At the DFT (PBEsol) level, HfN8Si5 (Pm, No. 6) shows a hole conductivity effective mass (directional harmonic mean) of 1.184 m0.
At the DFT (r2SCAN) level, Cu2S3SeSnZn (P1, No. 1) (+1.2% [010] uniaxial strain) shows a longest center-to-vertex distance in the Zn coordination polyhedron of 2.451 angstrom and an average lateral strain of -0.464 %.
At the DFT (LDA) level, BN (P-6m2, No. 187) (-1.5% [11-20] uniaxial strain) shows a mean atomic volume of 8.6 A^3/atom. In experiments on unstrained BN (F-43m), the volume is 5.91 Å³/atom (diffraction).
At the revTPSS level, ordered Ge0.75Sn0.25 (P3m1, No. 156) (remark: doubtful: it includes the strain energy of another functional's geometry) shows a ΔHf of 0.05 eV per atom.
At the rSCAN level, C2Ge2PbSi3 (P3m1, No. 156) (at p = 6 GPa) shows a density of electronic states g(E) within roughly 0.2 eV on either side of the Fermi level of 0.162 states/eV per atom.
At the HSEsol level, a 2D slab of S2W shows an electron affinity (EA) of 3.90 eV.
According to DFT (r2SCAN), AgInSSe (I2_12_12_1, No. 24) has a hole conductivity effective mass (directional harmonic mean) of 0.267 m0.
At the DFT (PBE) level, O2Si (P6_422, No. 181) ((0001) in-plane biaxial strain of +4.5%) shows a mean atomic volume of 14.5 A^3/atom. Experimentally, unstrained O2Si (P6222) has a volume of 13.23 Å³/atom (diffraction).
According to DFT (LDA), Mg4O8SiSn (F-43m, No. 216) (remark: doubtful) has a hole conductivity effective mass (directional harmonic mean) of 3.617 m0.
According to DFT (PBE), MnS (P6_3/mmc, No. 194) (-3.6% [0001] uniaxial strain) (remark: doubtful) has a density of electronic states g(E) within roughly 0.2 eV on either side of the Fermi level of 0.096 states/eV per atom.
At the DFT (PBE) level, Ru5Pt3Ag2 (Cmmm) (+3% uniaxial strain along [100]) shows a density of electronic states g(E) within roughly 0.2 eV on either side of the Fermi level of 1.463 states/eV per atom, a spin polarisation near the Fermi level of -0.56 %, a highest spin moment of any atom of 0.390 μB, an energy difference ΔE with respect to the unstrained lattice of 8.910 meV per atom and a σ (uniaxial, tension positive) of 6.352 GPa.
At the DFT (PBE) level, Co9NbTa2 (P4/mmm, No. 123) shows a ΔHf of -0.22 eV per atom.
At the rVV10 level, FeP2S6V (C2, No. 5) ((001)-plane biaxial strain: +2%, cell clamped out of plane) shows an average distance from each atom to its closest neighbor of 2.156 angstrom, a shortest bond length from S to its first coordination sphere of 2.059 angstrom and a longest center-to-vertex distance in the S coordination polyhedron of 2.096 angstrom.
According to PET-OMat-S (machine-learned potential), FeSi-type RuSi (P2_13, No. 198) (at p = 1.5 GPa) has a mean atomic volume of 13.2 A^3/atom.
At the DFT (PBE) level, CoPd (R-3m) shows a cell length a of 2.680 angstrom, a lattice parameter c of 12.88 angstrom, a volumetric mass density of 10.28 g/cc and an average distance from each atom to its closest neighbor of 2.646 angstrom.
At the DFT (r2SCAN) level, δ-NW (P-6m2, No. 187) shows a mean atomic volume of 10.2 A^3/atom. Experimentally, it has a volume of 10.23 Å³/atom (diffraction).
According to DFT (PBE), rhombohedral Sb (R-3m) (at 6 GPa) has an average electron speed at the Fermi level of 6.859 10⁵ m/s.
According to DFT (PBE), InO2SbSe2 (Cmmm, No. 65) has a ΔHf of -0.61 eV per atom.
At the DFT (PBEsol) level, NbO4W (Cmmm, No. 65) (-2.4% [100] uniaxial strain) shows an energy difference ΔE with respect to the unstrained lattice of 12.38 meV per atom and a σ (uniaxial, tension positive) of -14.77 GPa.
According to SCAN, CoNiZnSn (P4mm) (+1.2% biaxial strain in the (001) plane) has a magnetic moment of 0.33 Bohr magnetons per atom.
At the RPBE level, Co2NiPt (P4/mmm, No. 123) shows a bulk modulus of 196 GPa.
According to DFT (PBEsol), AlAs2Y (P4/mmm, No. 123) (using the ScAlAs2 cell parameters) has an average distance from each atom to its closest neighbor of 2.661 angstrom and an average of the 6 shortest interatomic distances from the Y site of 2.683 angstrom.
At the DFT (PBEsol) level, ordered Ga0.5Al0.5Bi (P3m1, No. 156) (-1.6% [0001] uniaxial strain) shows a mean atomic volume of 31.6 A^3/atom.
At the DFT (PBEsol) level, CoAu2Cu (C2/m) (+6.75% shear strain between [100] and [010]) shows a calculated band-gap energy of 0.00 eV.
At the GFN1-xTB (tight binding) level, CGe3Si3Sn (Cm, No. 8) shows a mean atomic volume of 20.3 A^3/atom.
At the MACE-MPA-0+D3(BJ) (machine-learned potential) level, KLaO6Ti2 (Amm2, No. 38) (+2% [001] uniaxial strain) (remark: doubtful) shows an energy difference ΔE with respect to the unstrained lattice of 3.243 meV per atom and a σ (uniaxial, tension positive) of 3.896 GPa.
At the MACE-MPA-0 (machine-learned potential) level, CrNSiTi (R3m, No. 160) ((0001) in-plane biaxial strain of -2%) shows an energy difference ΔE with respect to the unstrained lattice of 6.518 meV per atom and an average in-plane stress (tensile positive) of -4.558 GPa.
According to DFT (PBEsol), KLiO6Ta2 (C2, No. 5) has a hole conductivity effective mass (directional harmonic mean) of 1.605 m0.
According to rev-vdW-DF2, Ba2S6TiZr (P-3m1, No. 164) ((11-20) in-plane biaxial strain of -3.6%) has an energy difference ΔE with respect to the unstrained lattice of 21.61 meV per atom and an average in-plane stress (tensile positive) of -4.026 GPa.
At the r2SCAN+rVV10 level, S2Ti (P-3m1, No. 164) ((0001) in-plane biaxial strain of +3%) shows a mean atomic volume of 20.2 A^3/atom. In the lab, unstrained S2Ti (P-3m1) shows a volume of 19.14 Å³/atom (diffraction).
At the RPBE level, a 2D slab of ordered Cd0.25Mg0.75O (remark: doubtful) shows an ionisation energy of 4.67 eV.
At the DFT (r2SCAN) level, beta-Si3N4 (P63/m) (started as P63) shows a mean atomic volume of 10.4 A^3/atom. Experimentally, Si3N4 (P63/m) has a volume of 10.39 Å³/atom (150 K, diffraction).